We ran M08-SO on Te [P3<sub>1</sub>21] (-0.5% axial strain in the [0001] direction) and found that its computed bandgap is 2.99 eV. In the lab, unstrained Te (trigonal, P3121) shows a band gap of 0.32 eV (quoted from earlier literature).
We ran MACE-MPA-0 (machine-learned potential) on zircon-type LuVO4 [I41/amd] and found that its lowest zone-center optical phonon frequency (negative if imaginary) is 93.96 1/cm.